DFT results

crystal, space group, measured, method, remark, average volume per atom [Å^3/atom]
NaSbSeS, P2/m, -, r2SCAN meta-GGA, -, 24.3
Nb1 Ni3, R-3m, Nb1 Ni3 (Pmmn): volume = 12.32 Å³/atom (diffraction), r²SCAN+rVV10, -, 12.0
Al1 As4 In4 Sb1, Cm, -, PET-MAD-S 1.6+D3(BJ) (machine-learned potential), -, 28.2
C5 Hf6 O1, C2/m, -, r²SCAN+D3(BJ)-ATM, -, 12.3
cubic perovskite potassium cadmium fluoride, -, KCdF3 (Pnma): volume = 16.13 Å³/atom (diffraction), DFT (PBEsol), -, 17.0
BaAgF6, C2/m, -, SevenNet-0 (machine-learned potential), doubtful, 15.7
Al5 As3 P1 Sb1, Cm, -, r2SCAN meta-GGA, -, 23.6
Hf1 Sc1 Te4, P2/m, -, r²SCAN+D3(BJ), -, 30.3
La4 N4 S1 Te3 Ti2, Amm2, -, HSE06 hybrid DFT, -, 20.8
H2 I1 La1, P-3m1, -, HSE06+D3, -, 20.9
BeTe, F-43m, -, r2SCAN meta-GGA, -, 22.6
vanadium monoboride, P2_1/m, "VB (Cmcm): volume = 9.16 Å³/atom (295 K, diffraction)", PET-MAD-S 1.6 (machine-learned potential), -, 9.0
La2Rh3Zn, P63/mmc, -, DFT (PBEsol), -, 18.3
lead cyanamide, Pnma, PbCN2 (Pna21): volume = 15.75 Å³/atom (diffraction), r²SCAN+rVV10, -, 15.5
YZn4Ga2, Cmmm, -, PET-OMAD-S (machine-learned potential), -, 16.5
Y8CuAu5Zn2, I4/mmm, -, MACE-MPA-0 (machine-learned potential), -, 23.2
Cr1 Fe3 Sb4, P-3m1, -, MACE-MPA-0 (machine-learned potential), -, 18.3
Ag2ClBr, I-42d, -, GFN1-xTB (tight binding), -, 29.6
N4 O1 S1 Ti4, Cm, -, DFT (PBEsol), -, 16.6
Mn4Co3Ni, I4/mmm, -, MEAM (force field), -, 11.4
Al1 Cs1 Se2, C2/c, -, r2SCAN meta-GGA, -, 34.8
Au1 Cu5 Sn6, P-31m, -, PET-OMat-S (machine-learned potential), -, 20.3
Cs2 Rb2 S1 Se4 Te1, Cm, -, MACE-MPA-0 (machine-learned potential), -, 39.7
Al1 O1 Sr3, Pm-3m, -, HSE06 hybrid DFT, -, 27.6
Ge5Si, C2/m, -, r2SCAN meta-GGA, -, 22.3
ZrPd6In, P4/mmm, -, PET-OMat-S (machine-learned potential), -, 16.4
Ba1 Mg1, P4/mmm, -, PET-OMat-S (machine-learned potential), -, 41.9
Ca2 Cd1 P1 Sb1, Cmc2_1, -, SCAN+rVV10, -, 26.5
Cu7Al6, R-3m, -, PET-OMat-S (machine-learned potential), -, 13.6
Ru5 Si1, P2/m, -, PET-MAD-S 1.6 (machine-learned potential), -, 13.4
Au1 Cs1 S2, P4/mbm, -, HSE06 hybrid DFT, -, 30.0
Ag4 B4 S1 Se6 Te1, P1, -, r2SCAN meta-GGA, -, 19.2